double perovskite LiLa2RuO6 / r2SCAN (remark: not the ground state) / lattice constant a: 5.548 Å / cell parameter along the b axis: 5.648 Å / c: 9.599 Å [lab value: a = 5.556, b = 5.598 Å (powder, 300 K, neutron diffraction, on the paper's own axes)]
NbAu2 (space group Cmcm), point defect Pt_Au, 1 in every 24 substituted / r2SCAN / lattice constant a: 8.585 Å / cell parameter along the b axis: 5.021 Å / c: 4.811 Å / average bond length at the dopant site (12 nearest neighbors): 2.884 Å / relative change in mean atomic volume: -0.419 %
Sn5Se6 (space group C2/m) / PBEsol / lattice constant a: 7.102 Å / cell parameter along the b axis: 12.29 Å / c: 7.142 Å / crystallographic density Dx: 6.018 g/cm^3 / average nearest-neighbour interatomic distance: 2.854 Å / conventional-cell β: 109.1 degrees
BeLa3AlS7 (space group P6_3), point defect P_S (site 1 of 3), 1 in every 28 substituted / r2SCAN / lattice constant a: 10.20 Å / c: 6.011 Å / d_avg (doped site to nearest atom): 2.118 Å / relative change in mean atomic volume: 0.367 %
AuSn4Sb3 (space group Pmn2_1), point defect In_Sn (site 1 of 3), 1 in every 16 substituted / r2SCAN / lattice constant a: 9.118 Å / cell parameter along the b axis: 8.011 Å / c: 7.650 Å / average bond length at the dopant site (4 nearest neighbors): 2.844 Å / relative change in mean atomic volume: -0.228 %
PtRh4 (space group I4/m) / r2SCAN / lattice constant a: 6.051 Å / c: 3.831 Å / crystallographic density Dx: 14.37 g/cm^3 / average nearest-neighbour interatomic distance: 2.685 Å / avg. distance from Pt to its 12 NNs: 2.712 Å
ordered ZrSnS3.5Se0.5 (space group P3m1) / r2SCAN+D3(BJ) / lattice constant a: 3.686 Å / c: 23.73 Å
ordered ScSe0.8S0.2 (space group I4/m) / r2SCAN / lattice constant a: 8.586 Å / c: 5.400 Å / crystallographic density Dx: 4.778 g/cm^3 / average nearest-neighbour interatomic distance: 2.596 Å / minimum atomic pair distance r_min: 2.483 Å
LiScPdSn (space group F-43m) / r2SCAN / lattice constant a: 6.494 Å
AlB2 (space group P6/mmm), point defect Ge_Al, 1 in every 8 substituted / r2SCAN / lattice constant a: 3.006 Å / c: 3.336 Å / average bond length at the dopant site (12 nearest neighbors): 2.457 Å / relative change in mean atomic volume: 2.979 %
Cd2GeAs4 (space group Pnma), In substituting for Cd, 1 in 8 / r2SCAN / lattice constant a: 7.330 Å / cell parameter along the b axis: 7.506 Å / c: 12.72 Å / average bond length at the dopant site (4 nearest neighbors): 2.719 Å / relative change in mean atomic volume: 0.784 %
Sn3PO4F3 (space group P1), point defect S_O (1-fold site), 1 in every 12 substituted / HSE06 / lattice constant a: 12.40 Å / c: 4.901 Å / d_avg (doped site to nearest atom): 2.058 Å / relative change in mean atomic volume: 5.981 %
Zn6SeTe5 (space group Cm), point defect Al_Zn (site 3 of 6), 1 in every 18 substituted / r2SCAN / lattice constant a: 15.86 Å / cell parameter along the b axis: 4.304 Å / c: 10.16 Å / average bond length at the dopant site (4 nearest neighbors): 2.602 Å / relative change in mean atomic volume: 1.030 %
Tl2TiFCl4 (space group P4/mmm) / HSE06 / lattice constant a: 7.603 Å / c: 3.961 Å
Ga8TeSe3S4 (space group Pm) / r2SCAN+D3(BJ) / lattice constant a: 6.412 Å / cell parameter along the b axis: 3.713 Å / c: 15.95 Å
chalcopyrite AgAlTe2 / r2SCAN / lattice constant a: 6.403 Å / c: 12.01 Å [lab value: a = 6.3 Å (chalcopyrite, 300 K)]
AlB2-type MgB2 (space group P6/mmm) / r2SCAN / lattice constant a: 3.069 Å / c: 3.510 Å [lab value: a = 3.083, c = 3.52 Å (polycrystal, from 98% crystalline boron)]
delafossite AgInO2 (space group R-3m), Al substituting for In, 1 in 7 / r2SCAN / lattice constant a: 3.225 Å / c: 18.86 Å / average bond length at the dopant site (6 nearest neighbors): 1.952 Å / relative change in mean atomic volume: -4.028 %
RhZnSn (space group F-43m), point defect Ni_Zn, 1 in every 8 substituted / r2SCAN / lattice constant a: 6.058 Å / average bond length at the dopant site (4 nearest neighbors): 2.589 Å / relative change in mean atomic volume: -0.839 %
CrGaAl2 (space group I4/mmm), point defect W_Cr, 1 in every 8 substituted / r2SCAN / lattice constant a: 3.792 Å / c: 8.165 Å / average bond length at the dopant site (12 nearest neighbors): 2.760 Å / relative change in mean atomic volume: 0.320 %
Ti2VC2 (space group C2/m) / r2SCAN / lattice constant a: 9.588 Å / cell parameter along the b axis: 4.345 Å / c: 5.954 Å
Ga2Al2AsSb3 (space group Pmm2) / r2SCAN / lattice constant a: 4.271 Å / cell parameter along the b axis: 8.543 Å / c: 6.027 Å
FeCoPd2 (space group I4/mmm) / PBEsol / lattice constant a: 3.734 Å / c: 7.435 Å / crystallographic density Dx: 10.50 g/cm^3 / average nearest-neighbour interatomic distance: 2.634 Å / minimum atomic pair distance r_min: 2.634 Å
NbS2, point defect Se_S in a sheet, 1 in every 24 substituted / r2SCAN / lattice constant a: 3.414 Å / thickness d from the bottommost to the topmost atom: 3.402 Å / average bond length at the dopant site (3 nearest neighbors): 2.573 Å / ΔA_atom/A_atom: 1.147 %
NbAgGa2 (space group P4/mmm), Ge substituting for Ga, 1 in 16 / r2SCAN / lattice constant a: 4.142 Å / c: 3.776 Å / average bond length at the dopant site (12 nearest neighbors): 2.852 Å / relative change in mean atomic volume: 0.140 %
Mg2Au2Ag (space group P4/mbm), Li substituting for Ag, 1 in 8 / r2SCAN / lattice constant a: 7.532 Å / c: 3.247 Å / average bond length at the dopant site (14 nearest neighbors): 3.236 Å / relative change in mean atomic volume: 0.203 %
Ge6SSeTe4 (space group P3m1) / r2SCAN+rVV10 / lattice constant a: 4.068 Å / c: 21.18 Å
Ti2Ni4CdGa (space group P4/mmm) / r2SCAN / lattice constant a: 4.202 Å / c: 5.997 Å
MgZr9In2 (space group P4/mmm) / r2SCAN / lattice constant a: 4.470 Å / c: 13.41 Å
HfSnPt2Se8 (space group P2/m) / r2SCAN+D3(BJ) / lattice constant a: 6.385 Å / cell parameter along the b axis: 3.757 Å / c: 11.86 Å
ordered GaP0.25As0.25Sb0.5 (space group Cm), point defect Se_P (site 1 of 2), 1 in every 4 substituted / r2SCAN / lattice constant a: 13.71 Å / cell parameter along the b axis: 4.205 Å / c: 14.32 Å / average bond length at the dopant site (4 nearest neighbors): 2.582 Å / relative change in mean atomic volume: 1.851 %
HfZr2Pd (space group P4/mmm), point defect Cu_Pd, 1 in every 8 substituted / r2SCAN / lattice constant a: 3.257 Å / c: 7.700 Å / average bond length at the dopant site (8 nearest neighbors): 2.879 Å / relative change in mean atomic volume: -0.193 %